compound & symmetry & method & atomic volume [Å³/atom] & experiment \\
\hline
C14 ScMn2 & P63/mmc & PET-OMat-S (machine-learned potential) & 14.0 & - \\
GeSi2N4 & P21/m & DFT (PBE) & 11.4 & - \\
LaGd3Pt4Bi4 & P-43m & DFT (r2SCAN) & 26.1 & - \\
In & Im-3m & optB88-vdW & 28.4 & In (I4/mmm): volume 26.02 Å³/atom (diffraction) \\
TiGaO3 & R3c & DFT (PBEsol) & 10.2 & - \\
alpha-MoSi2 & I4/mmm & PET-MAD-S 1.6 (machine-learned potential) & 13.3 & volume 13.42 Å³/atom (diffraction) \\
Mg2Hg2SeTe3 & Pm & PET-OMAD-S (machine-learned potential) & 32.4 & - \\
WC-type NbN & P-6m2 & DFT (PBEsol) & 10.6 & volume 10.44 Å³/atom (diffraction) \\